Computed values

Formula & Space group & System & observed & Method & Volume per atom [A^3/atom] \\
\hline
rhombohedral CuFe$_{2}$Zr & R3m & - & - & r2SCAN & 14.3 \\
triclinic CrLi$_{2}$O$_{10}$Si$_{4}$ & P$\bar{1}$ & - & - & r2SCAN+U+rVV10 & 11.4 \\
Lu2NiO5 & C2/m & - & - & r2SCAN+U & 11.8 \\
Y4Co3RuO14 & R-3m & - & - & r2SCAN+U & 11.1 \\
hexagonal Hf$_{3}$InN$_{5}$ & P6$_{3}$/mmc & - & - & r2SCAN & 14.0 \\
orthorhombic Al$_{2}$N$_{4}$SiZn & Imma & - & - & r2SCAN & 10.7 \\
trigonal Hf$_{2}$PtS$_{5}$ & P$\bar{3}$m1 & - & - & r2SCAN+rVV10 & 21.3 \\
monoclinic tellurium disulfide (TeS$_{2}$) & P2$_{1}$/c & no spin & - & r2SCAN+rVV10 & 26.1 \\
orthorhombic Be$_{3}$HgO$_{4}$ & Pna2$_{1}$ & - & - & r2SCAN+rVV10 & 10.7 \\
Rb6Ba4Ni5Ir5O30 & R-3m & - & - & r2SCAN & 13.9 \\
rhombohedral MgS$_{6}$Sc$_{2}$Ti & R$\bar{3}$ & - & - & r2SCAN & 20.6 \\
monoclinic LaOPPt & P2$_{1}$/m & - & - & r2SCAN+rVV10 & 18.4 \\
monoclinic Co$_{2}$GeO$_{5}$ & C2/c & - & - & r2SCAN+U & 8.8 \\
tetragonal GeMnO$_{6}$Te & P4$_{2}$nm & - & - & r2SCAN+U+rVV10 & 10.7 \\
monoclinic PbW$_{3}$ & C2/m & - & - & r2SCAN & 19.5 \\
tetragonal CuLaN$_{2}$Sr & P4/nmm & - & - & r2SCAN & 17.8 \\
tetragonal Be$_{2}$F$_{4}$Li$_{3}$O$_{4}$P & I$\bar{4}$ & - & - & r2SCAN & 10.1 \\
monoclinic magnesium scandium sulfide (MgSc$_{2}$S$_{4}$) & C2/m & - & MgSc2S4 (Fd-3m): volume 21.43 Å³/atom (diffraction) & r2SCAN & 19.1 \\
triclinic Fe$_{17}$Mg$_{6}$NO$_{31}$Zn & P1 & - & - & r2SCAN & 10.4 \\
triclinic C$_{6}$H$_{4}$N$_{6}$Se$_{2}$ & P$\bar{1}$ & - & - & r2SCAN+D4 & 11.3 \\
monoclinic O$_{6}$RuY$_{2}$Zn & P2$_{1}$/m & - & - & HSE06 & 12.2 \\
tetragonal ReSiZr & P4/nmm & - & - & r2SCAN & 16.9 \\
tetragonal KMgP & P4/nmm & - & - & r2SCAN+rVV10 & 24.6 \\
Ti7Ge & P-6m2 & - & - & r2SCAN & 16.6 \\